HSEsol+SOC run on Pb6S5Te(110) surface in P2/m, #10, 7.3 Å slab finished: calculated smallest direct gap = 1.440 eV
hybrid DFT (HSE06) run on YBiO3 in R-3, (10-11) surface, 9.8 Å film finished: calculated smallest direct gap = 3.881 eV; vs measured: YBiO3 (defective fluorite-type cubic, Fm-3m): smallest direct gap 3.6 eV (film, spectroscopic ellipsometry and optical transmission)
BEEF-vdW run on MgY2Te4 (magnesium yttrium telluride) in C2/m, #12 finished: calculated smallest direct gap = 1.149 eV
HSE06+D3 run on BaSeS in Cmcm, #63, nanosheet, layer count 1 finished: calculated smallest direct gap = 2.506 eV
hybrid DFT (HSE06) run on ZnSnAsSb(010) surface in Cc, #9, 4.3 Å slab finished: calculated smallest direct gap = 1.504 eV
HSE06+D3(BJ) run on TiMo2S6 in Cm, sheet, 2 layers finished: calculated smallest direct gap = 0.490 eV
HISS run on Na5HCl4(100) surface in I4/mmm, #139, 7.8 Å slab finished: calculated smallest direct gap = 5.278 eV
HSE12 run on Y3Sc2InN6 (yttrium scandium indium nitride) in C2/m, #12 finished: calculated smallest direct gap = 2.055 eV, hole mass (harmonic mean over directions) = 0.471 m_e
DFT (PBEsol) run on B4PAs2Sb in Cm, #8 finished: calculated smallest direct gap = 1.015 eV
DFT (PBEsol) run on Al2PAs in Pmn2_1, #31 finished: calculated smallest direct gap = 1.531 eV
HSE06+D3 run on Mo2S3Te in P2/m finished: calculated smallest direct gap = 1.706 eV
LAK run on NaBGeO4 in I-4, (100) surface, 4.8 Å film finished: calculated smallest direct gap = 5.051 eV
HSE12 run on HBiSe2O6 in Cmc2_1, #36, nanosheet, 2 layers thick finished: calculated smallest direct gap = 4.786 eV
GAM run on Pb6Se5Te(010) surface in C2/m, #12, 13.1 Å slab finished: calculated smallest direct gap = 1.018 eV
N12 run on InAlSbAs(11-20) surface in P3m1, #156, 4.3 Å slab finished: calculated smallest direct gap = 1.809 eV
hybrid DFT (HSE06) run on strontium trisulfide, (100)-oriented film, ≈13 Å thick, S → O substitution at the outermost S sites (remark: doubtful: the cells may differ in a second way, such as a distortion that only some of them made, so their differences needn't come from the stated change) finished: calculated smallest direct gap = 2.951 eV